With vdW-DF2, we obtain for Ag2Cu3Al2 [C2/m] a DOS within ~0.2 eV of EF of 0.263 states/eV per atom.
With vdW-DF3-opt1, we obtain for hexagonal CaNi2Ga intermetallic [P6_3/mmc, hexagonal] a DOS within ~0.2 eV of EF of 0.616 states/eV per atom.
With r2SCAN, we obtain for a (110) film of Ti2NbCo (about 8 Å thick (on the ordered crystal's own axes)) a DOS within ~0.2 eV of EF of 0.953 states/eV per atom.
With r2SCAN, we obtain for a (11-20) film of Sc4PdZnGa2 (about 9 Å thick ({110} on the underlying cubic axes)) a DOS within ~0.2 eV of EF of 0.751 states/eV per atom.
With HSE12s+SOC, we obtain for a (100)-oriented surface of tetragonal SrScPd2Al intermetallic [I-4m2, tetragonal] (slab thickness = 6.4 Å) a DOS within ~0.2 eV of EF of 0.571 states/eV per atom.
Calculations on the (100) surface of Mg2Rh2Si [P4/mbm] (9.1 Å film) with PBEsol yield a DOS within ~0.2 eV of EF of 0.539 states/eV per atom.
With HSEsol+SOC, we obtain for a (100)-oriented surface of tetragonal Y2ZrP3 (yttrium zirconium phosphide) [I4/mmm, tetragonal] (slab thickness = 3.9 Å) a DOS within ~0.2 eV of EF of 0.224 states/eV per atom.
Calculations on rhombohedral FePbO3 (iron lead oxide) [R-3, rhombohedral] with OFR2 yield a DOS within ~0.2 eV of EF of 0.471 states/eV per atom, a spin polarization ratio near the Fermi energy of -100 % and a maximum site-projected spin moment of 1.617 Bohr magnetons. In experiments on FePbO3 (charge-ordered orthorhombic perovskite superstructure, Cmcm), the ordered moment is 3.8 μB (for Fe, 2 K, neutron powder diffraction).
With r2SCAN, we obtain for a (001) slab of LaIrGe2 (lanthanum iridium germanide) (~9 Å thick) a DOS within ~0.2 eV of EF of 0.553 states/eV per atom.
Calculations on the (100) surface of TlCuF3 [I4/mcm] (8.9 Å film) with HSE12s yield a DOS within ~0.2 eV of EF of 0.189 states/eV per atom.
Calculations on a (100)-oriented surface of tetragonal FePt2Ga intermetallic [I4/mmm, tetragonal] (slab thickness = 3.9 Å) with r2SCAN yield a DOS within ~0.2 eV of EF of 0.644 states/eV per atom and a maximum site-projected spin moment of 3.543 Bohr magnetons.
With PBEsol, we obtain for a (110)-oriented surface of tetragonal Ni2CuAl3 intermetallic [P4/mmm, tetragonal] (slab thickness = 4.1 Å) (remark: doubtful) a DOS within ~0.2 eV of EF of 0.537 states/eV per atom.
With WC, we obtain for L12-ordered AgCu3 a DOS within ~0.2 eV of EF of 0.311 states/eV per atom.
With PBEsol, we obtain for a (010)-oriented surface of orthorhombic MgPdF4 (magnesium palladium fluoride) [Cmmm, orthorhombic] (slab thickness = 6.7 Å) a DOS within ~0.2 eV of EF of 1.165 states/eV per atom.
Calculations on tetragonal SrFeB (strontium iron boride) [P4/nmm, tetragonal] with HSEsol yield a DOS within ~0.2 eV of EF of 0.359 states/eV per atom, a spin polarization ratio near the Fermi energy of 9.79 % and a maximum site-projected spin moment of 1.418 Bohr magnetons.
Calculations on a (110)-oriented surface of tetragonal MoPt5Cu4 intermetallic [P4/mmm, tetragonal] (slab thickness = 5.8 Å) with vdW-DF2 yield a DOS within ~0.2 eV of EF of 0.832 states/eV per atom.
Calculations on monoclinic V5Ru2 intermetallic [C2/m, monoclinic] with optB88-vdW yield a DOS within ~0.2 eV of EF of 0.673 states/eV per atom.
With HISS, we obtain for the (101) surface of Mg4ZnIn5 [P4/mmm] (6.3 Å film) (remark: doubtful) a DOS within ~0.2 eV of EF of 0.296 states/eV per atom.
With HSE03, we obtain for tetragonal TiPd3Zn2 intermetallic [P4/mmm, tetragonal] a DOS within ~0.2 eV of EF of 0.302 states/eV per atom, a spin polarization ratio near the Fermi energy of 26.71 % and a maximum site-projected spin moment of 0.761 Bohr magnetons.
Calculations on the (010) surface of HfNb2P [Cmcm] (4.9 Å film) with HSE06 (remark: doubtful) yield a DOS within ~0.2 eV of EF of 0.872 states/eV per atom.
With HSE06, we obtain for tetragonal CoPd4Al5 intermetallic [P4/mmm, tetragonal] a DOS within ~0.2 eV of EF of 0.262 states/eV per atom, a spin polarization ratio near the Fermi energy of -10.91 % and a maximum site-projected spin moment of 1.469 Bohr magnetons.
Calculations on the (11-20) surface of BaSbAs [P3m1] (7.2 Å film) with MVS yield a DOS within ~0.2 eV of EF of 0.372 states/eV per atom.
With r2SCAN+D3(BJ)-ATM, we obtain for the (10-11) surface of CaMg6Zn6 [P6/mmm] (12.6 Å film) (remark: doubtful) a DOS within ~0.2 eV of EF of 0.321 states/eV per atom.
With LDA, we obtain for a (100)-oriented surface of monoclinic Ti6Ni2N (titanium nickel nitride) [C2/m, monoclinic] (slab thickness = 5.0 Å) a DOS within ~0.2 eV of EF of 1.547 states/eV per atom.